DFT results

formula & space group & system & functional & remark & result & experiment \\
\hline
Cs1 La1 S1 Te1 & R3m & -2.4% (0001) biaxial strain & N12 & - & energy difference ΔE with respect to the unstrained lattice 9.011 meV per atom; avg. in-plane stress (+ = tension) -1.547 GPa & - \\
Ag1 Co4 & I4/m & +1.5% (001) biaxial strain & r²SCAN & - & density of states N(E) averaged over approximately E_F ± 0.2 eV 0.785 states/eV per atom; spin polarization P close to the Fermi level -68.51 %; highest spin magnetic moment among all atomic sites 1.897 μ_B & - \\
C6H18AlCl3N2 & Pnma & +2% strain along the [100] axis, no transverse cell relaxation & optB88-vdW & doubtful: the result may have an error that comes from the set-up or the analysis & conduction-band effective mass 1.36 m₀ & - \\
Mn5 Ta4 V1 & P4/mmm & +2% (001) biaxial strain, out-of-plane dimension fixed & TM & - & theoretical band gap 0.0 eV & - \\
Cd1 Cu2 Se2 Si1 Te2 & Fmm2 & - & r²SCAN+D3(BJ) & doubtful: it includes the strain energy of another functional's geometry & heat of formation -0.3 eV atom⁻¹ & - \\
Ge1 Ir1 Mn1 Mo1 & F-43m & +2% axial strain in the [001] direction & DFT-LDA & - & density of states N(E) averaged over approximately E_F ± 0.2 eV 0.356 states/eV per atom; mean magnitude of the group velocity on the Fermi surface 3.392 10⁵ m/s; spin polarization P close to the Fermi level 31.99 %; highest spin magnetic moment among all atomic sites 2.535 μ_B; magnetocrystalline anisotropy energy (MAE, easy axis positive) 0.043 meV per atom; MAE per unit volume (positive for easy-axis anisotropy) 0.517 MJ/m³ & - \\
CO2 & Pa-3 & - & HSE06+D3 & - & average volume per atom 15 Å3/atom & volume 14.82 Å³/atom (150 K, diffraction) \\
Al1 C1 W2 & P6_3/mmc & - & PET-MAD-S 1.6 (machine-learned potential) & - & heat of formation 0.0 eV atom⁻¹ & - \\
Mo1 Ni5 & P-62m & - & EAM (force field) & - & average volume per atom 12 Å3/atom & - \\
Ga2 Rh1 V5 & P-4m2 & - & r²SCAN & doubtful: two programs disagree under PBEsol & k at 589 nm 3.953; k at 193 nm 2.230 & - \\
Co3 Ge2 Si2 Zr1 & Pm & - & MACE-MPA-0 (machine-learned potential) & - & average volume per atom 14 Å3/atom & - \\
Ag6ZnGa & P-6m2 & at 9 GPa & GGA-PBEsol & doubtful: two programs disagree under PBEsol & n at 193 nm 1.048 & - \\